tetragonal LuTaO4 (P-4m2) was studied in PBE (remark: without LO-TO splitting), where its highest-frequency Γ mode without LO–TO splitting equals 639 cm⁻¹.
Within PET-OMat-S (machine-learned potential), tetragonal NbFeCo3Cu3 (P-4m2) (uniaxially strained by -1.2% along [001]) is found to have a V/N of 12 Å^3/atom.
tetragonal HfZrGe2O8 (P422) ((001)-plane biaxial strain: +2.4%, cell clamped out of plane) was studied in PET-OMAD-S (machine-learned potential), where its E(ε) − E(0) equals 18.03 meV atom⁻¹ and its mean in-plane normal stress in the tension-positive convention equals 11.30 GPa.
Si2CO6 (C222) (at 2.5 GPa) was studied in PBEsol, where its cell parameter a equals 4.863 Å, its unit-cell parameter b equals 8.098 Å, its unit-cell parameter c equals 5.242 Å, its D_calc equals 2.641 g/cm3, its average nearest-neighbour interatomic distance equals 1.477 Å and its shortest Si–neighbor distance in the first coordination shell equals 1.609 Å.
Within PET-MAD-S 1.6 (machine-learned potential), cubic Y3PbC (Pm-3m) (constrained to the La3PbC lattice) is found to have a longitudinal sound speed in the polycrystalline material of 4.060 km/s, a transverse elastic wave velocity in the polycrystal of 2.677 km/s and a Debye temperature from elastic constants of 286.8 K.
tetragonal PbTiO3 (P4mm) was studied in PBE, where its V/N equals 14 Å^3/atom. Experimentally, it has a volume of 12.68 Å³/atom (298 K, diffraction).
B2 MnAu (Pm-3m) was studied in PBE, where its V/N equals 16 Å^3/atom.
Na4PNF2 (P3m1) (at 9 GPa) was studied in PBE, where its cell parameter a equals 3.597 Å, its unit-cell parameter c equals 9.799 Å, its D_calc equals 2.646 g/cm3, its average nearest-neighbour interatomic distance equals 2.135 Å, its shortest Na–neighbor distance in the first coordination shell equals 2.077 Å and its longest center-to-vertex distance in the Na coordination polyhedron equals 2.410 Å.
orthorhombic WTiC2 (Pmm2) was studied in PBEsol, where its E_form equals -0.1 eV/atom.
Within PET-MAD-S 1.6 (machine-learned potential), HfZr2Nb2N5 (R3m) is found to have a G_VRH of 114.7 GPa, an E_Hill of 293.9 GPa, a C11 of 364.7 GPa, a C12 of 133.8 GPa, a C13 of 169.2 GPa and a C33 of 345.1 GPa.
Within PBE, monoclinic TaNb3W4Mo4 (Cm) is found to have a V/N of 17 Å^3/atom.
Within PET-OMat-S (machine-learned potential), monoclinic Ga5Sb4Bi (Cm) is found to have an E_form of -0.1 eV/atom.
Within PBEsol, trigonal Sc3YIn2Ga3N9 (P31m) (-3% strain along [1-100], no Poisson relaxation) is found to have an average nearest-neighbour interatomic distance of 2.149 Å, a shortest Ga–neighbor distance in the first coordination shell of 2.046 Å and a longest center-to-vertex distance in the Ga coordination polyhedron of 2.251 Å.
Within PBE, trigonal NbZr2O6 (P-3m1) (remark: doubtful: the average over energy may be far from the value at the Fermi level itself, and can even change the other way) is found to have a DOS within ~0.2 eV of EF of 0.669 states/eV per atom.
tetragonal Sr3ZnFe2O6 (P4/mmm) was studied in PBE, where its net magnetization equals 0.5 μB/atom.
Within PBE, trigonal SnGe4Si (P3m1) is found to have a bulk modulus B of 57 GPa.